First-principles data

compound; symmetry; system; theory; remark; result; expt.
AlIn2P3; P3m1; -; PBE; -; E_f -0.37 eV atom⁻¹; -
TiZrSn2O6; P4mm; under 4 GPa; PBE; -; "unit-cell edge length a 5.567 Å; c lattice constant 4.364 Å; density ρ 5.802 g/cm3; average nearest-neighbor distance 2.003 Å; d_min(O–first shell) 1.728 Å; longest O bond length in the first coordination shell 2.092 Å"; -
Hg3CdSe2Te2; Pm; -2.4% biaxial strain parallel to (001); PBEsol; -; "longest Te bond length in the first coordination shell 2.822 Å; lattice strain Δd/d_0 of the (001) planes 2.129 %"; -
ScAl3C3; P63/mmc; -; r2SCAN; -; volume 11.6 Å3/atom; volume 11.68 Å³/atom (diffraction)
La4FeCuO8; Cmmm; -1.6% biaxial strain in the (010) plane; PET-OMat-S (machine-learned potential); -; "strain-induced change in total energy 6.478 meV per atom; direction-averaged in-plane stress σ_ip (positive for tension) -4.453 GPa"; -
NiPt2Fe; P4/mmm; +3% biaxial strain parallel to (110); PBE; -; net magnetization 1.19 μB/atom; -
TaNbO5; Pmc21; -; PBEsol; doubtful; directionally averaged hole effective mass (harmonic mean) 4.796 m₀; -
Pt3La; Pm-3m; -; PET-OMat-S (machine-learned potential); -; E_f -0.85 eV atom⁻¹; -
In2GeSiO7; Cm; +2% biaxial strain parallel to (010); HSE06@PBE; -; theoretical bandgap 4.13 eV; -
NiPdCo; P3m1; -1% biaxial strain parallel to (11-20); PBE; -; "unit-cell edge length a 2.618 Å; c lattice constant 6.233 Å; density ρ 9.967 g/cm3; average nearest-neighbor distance 2.491 Å; d_min(Ni–first shell) 2.427 Å; longest Ni bond length in the first coordination shell 2.659 Å"; -
Ni11Fe4Mn; Cm; -; MACE-MPA-0 (machine-learned potential); -; volume 11.3 Å3/atom; -
phosphorus (P); Cmce; -0.5% biaxial strain parallel to (010); LDA; without LO-TO splitting; maximum zone-center phonon frequency (no LO-TO splitting) 449 cm⁻¹; unstrained P (orthorhombic A17 black phosphorus, Cmce): highest zone-centre phonon 467 cm⁻¹ (Raman)
GaAlB2N4; P-42m; -; PBEsol; doubtful; directionally averaged hole effective mass (harmonic mean) 0.649 m₀; -
LiFe6Ga4; R-3m; -3% biaxial strain in the (0001) plane; PBEsol; -; "electronic density of states near the Fermi level (within about 0.4 eV) 0.565 states/eV per atom; spin polarization P close to the Fermi level -22.72 %; largest local magnetic moment (spin contribution) 1.906 Bohr magnetons; direction-averaged in-plane stress σ_ip (positive for tension) -13.77 GPa"; -
AlCr4CuTe8; F-43m; -; PBE; -; net magnetization 0.85 μB/atom; -
rock-salt CaO; Fm-3m; -; GW (G₀W₀@PBE); -; theoretical bandgap 5.88 eV; band gap 6.9 eV (direct, from optical data)
AlGa3P4; Amm2; +1.5% biaxial strain parallel to (001); PBE0@PBE; -; theoretical direct band gap 2.719 eV; -
Pt2LaB; P6_222; +1.5% biaxial strain parallel to (0001); PET-OMAD-S (machine-learned potential); -; volume 17.4 Å3/atom; unstrained Pt2LaB (P6222): volume 17.38 Å³/atom (diffraction)
L11 CoPt; -; -; SCAN; -; net magnetization 1.07 μB/atom; CoPt (tetragonal, P4/mmm): saturation moment per atom 1.18 μB
ZnCd2MgS4; Pmmm; under 9 GPa; PBE; -; theoretical bandgap 0.20 eV; -
Ga3AlO6; Cm; +1% biaxial strain in the (001) plane; PBE; -; "unit-cell edge length a 12.43 Å; lattice constant b 3.070 Å; c lattice constant 5.810 Å; density ρ 5.129 g/cm3; average nearest-neighbor distance 1.884 Å; d_min(O–first shell) 1.856 Å"; -
AlSc3N4; Pmmm; -; PBEsol; -; theoretical bandgap 0.20 eV; -
CoFe5Mn; Cm; +0.5% biaxial strain parallel to (100); MEAM (force field); -; "strain-induced change in total energy 0.675 meV per atom; direction-averaged in-plane stress σ_ip (positive for tension) 1.827 GPa"; -
magnesium selenate (MgSeO4); Cmcm; -; PBEsol; -; "G_VRH 42.23 GPa; Young's modulus (Voigt–Reuss–Hill average) 103.5 GPa; Poisson's ratio (Voigt–Reuss–Hill average) 0.226; longitudinal wave velocity of the polycrystalline aggregate 5.606 km s⁻¹; transverse acoustic velocity v_T in polycrystalline form 3.337 km s⁻¹"; -